First-principles data

trigonal AuAgSn2 intermetallic [P3m1] by SevenNet-l3i5 (machine-learned potential) (remark: without LO-TO splitting) → highest-frequency Γ mode without LO–TO splitting 133 cm^-1
rhombohedral HgZnSeTe [R3m], +2% axial strain along [11-20] at fixed cross-section by GGA-PBE (remark: without LO-TO splitting) → highest-frequency Γ mode without LO–TO splitting 189 cm^-1
lead oxide PbO, freestanding sheet, +1% uniaxial strain along the shortest lattice vector by r²SCAN (remark: without LO-TO splitting) → highest-frequency Γ mode without LO–TO splitting 539 cm^-1
rock-salt CaO [Fm-3m] by rigid-ion Morse (force field) (remark: without LO-TO splitting) → highest-frequency Γ mode without LO–TO splitting 391 cm^-1 [experiment: highest zone-centre phonon 311 cm⁻¹]
trigonal yttrium indium gallium oxide YInGa2O6 [P-3m1] by GGA-PBEsol (remark: without LO-TO splitting) → highest-frequency Γ mode without LO–TO splitting 677 cm^-1
trigonal Hf2SSe3 [P3m1], -1% (0001) biaxial strain by MACE-MPA-0+D3(BJ) (machine-learned potential) (remark: without LO-TO splitting) → highest-frequency Γ mode without LO–TO splitting 311 cm^-1
SnSiO4 [Cmmm], +1% biaxial strain in the (001) plane by PBE+D3 (remark: without LO-TO splitting) → highest-frequency Γ mode without LO–TO splitting 784 cm^-1
tetragonal copper aluminum oxide CuAlO2 [I-42d] by SevenNet-0 (machine-learned potential) (remark: without LO-TO splitting) → highest-frequency Γ mode without LO–TO splitting 734 cm^-1 [experiment: CuAlO2 (delafossite, R-3m): highest zone-centre phonon 767 cm⁻¹ (powder, Raman spectroscopy)]
alpha-Al2O3 [R-3c], -3.6% (0001) biaxial strain by GGA-PBE (remark: without LO-TO splitting) → highest-frequency Γ mode without LO–TO splitting 775 cm^-1 [experiment: unstrained Al2O3 (corundum, R-3c): highest zone-centre phonon 751 cm⁻¹ (ceramic, Raman backscattering)]
monoclinic Ag3CuAu2Sn2 intermetallic [Pm] by PET-OMat-S (machine-learned potential) (remark: without LO-TO splitting) → highest-frequency Γ mode without LO–TO splitting 149 cm^-1
tetragonal yttrium niobium oxide YNbO4 [P-4m2] by GGA-PBE (remark: without LO-TO splitting) → highest-frequency Γ mode without LO–TO splitting 624 cm^-1 [experiment: YNbO4 (M fergusonite (monoclinic), C2/c): highest zone-centre phonon 832 cm⁻¹ (Raman-active modes only, Raman spectroscopy)]
TlSe-type TlInS2 [I4/mcm], shear strain of +3% between the [001] and [100] directions by r²SCAN (remark: without LO-TO splitting) → highest-frequency Γ mode without LO–TO splitting 337 cm^-1
cubic NiZn4 intermetallic [Im-3m] by PET-OMat-S (machine-learned potential) (remark: without LO-TO splitting) → highest-frequency Γ mode without LO–TO splitting 291 cm^-1
trigonal Mo2S2SeTe [P3m1], +2% [0001] uniaxial strain by PET-MAD-S 1.6+D3(BJ) (machine-learned potential) (remark: without LO-TO splitting) → highest-frequency Γ mode without LO–TO splitting 425 cm^-1
Sn2ScTaO6 [P4/mmm] by MACE-MPA-0 (machine-learned potential) (remark: without LO-TO splitting) → highest-frequency Γ mode without LO–TO splitting 726 cm^-1
rhombohedral lanthanum gallium yttrium oxide La2GaYO6 [R-3] by MACE-MPA-0 (machine-learned potential) (remark: without LO-TO splitting) → highest-frequency Γ mode without LO–TO splitting 623 cm^-1
CuGaSiO4 [Cc], +1.5% biaxial strain in the (001) plane by GGA-PBE (remark: without LO-TO splitting) → highest-frequency Γ mode without LO–TO splitting 949 cm^-1
orthorhombic tantalum niobium phosphide TaNb2P3 [Imm2] by PET-OMat-S (machine-learned potential) (remark: without LO-TO splitting) → highest-frequency Γ mode without LO–TO splitting 386 cm^-1
cubic Y4Sb2Se3 [P-43m] by PET-OMat-S+D3(BJ) (machine-learned potential) (remark: without LO-TO splitting) → highest-frequency Γ mode without LO–TO splitting 218 cm^-1
Mg2CdZnO4 [P4/mmm] by LDA (remark: without LO-TO splitting) → highest-frequency Γ mode without LO–TO splitting 587 cm^-1
trigonal chromium nickel oxide CrNiO2 [P3m1] by SevenNet-0 (machine-learned potential) (remark: without LO-TO splitting) → highest-frequency Γ mode without LO–TO splitting 465 cm^-1
monoclinic lithium gold chloride Li5AuCl6 [C2/m] by PET-MAD-S 1.6 (machine-learned potential) (remark: without LO-TO splitting) → highest-frequency Γ mode without LO–TO splitting 407 cm^-1
cubic barium zirconium titanium oxide Ba2ZrTiO6 [Fm-3m] by MACE-MPA-0 (machine-learned potential) (remark: without LO-TO splitting) → highest-frequency Γ mode without LO–TO splitting 737 cm^-1
rhombohedral TaSnSi8C10 [R3m] by PET-MAD-S 1.6 (machine-learned potential) (remark: without LO-TO splitting) → highest-frequency Γ mode without LO–TO splitting 920 cm^-1
tetragonal yttrium scandium gallium nitride Y2Sc5GaN8 [P4/mmm] by SevenNet-l3i5 (machine-learned potential) (remark: without LO-TO splitting) → highest-frequency Γ mode without LO–TO splitting 635 cm^-1
wurtzite AlN by WC (remark: without LO-TO splitting) → highest-frequency Γ mode without LO–TO splitting 717 cm^-1 [experiment: AlN (F-43m): highest zone-centre phonon 646 cm⁻¹ (film, infrared spectroscopic ellipsometry)]
tetragonal Cd2STe [P-4m2], (110) biaxial strain, ε_∥ = +1.5%, ε_⊥ = 0 by GGA-PBE (remark: without LO-TO splitting) → highest-frequency Γ mode without LO–TO splitting 209 cm^-1
MoSSe, sheet, +1% biaxial strain in its plane by GFN1-xTB (tight binding) (remark: without LO-TO splitting) → highest-frequency Γ mode without LO–TO splitting 372 cm^-1
CdI2-type HfSe2, -1.5% [11-20] uniaxial strain by PBE+D3(BJ) (remark: without LO-TO splitting) → highest-frequency Γ mode without LO–TO splitting 223 cm^-1
2H-CrSe2, +2% (0001) biaxial strain by LDA (remark: without LO-TO splitting) → highest-frequency Γ mode without LO–TO splitting 407 cm^-1
monoclinic titanium platinum ruthenium silicide Ti4Pt3RuSi8 [Pm] by PET-OMat-S (machine-learned potential) (remark: without LO-TO splitting) → highest-frequency Γ mode without LO–TO splitting 436 cm^-1
hexagonal Na6SiO [P-6m2] by SevenNet-l3i5 (machine-learned potential) (remark: without LO-TO splitting) → highest-frequency Γ mode without LO–TO splitting 311 cm^-1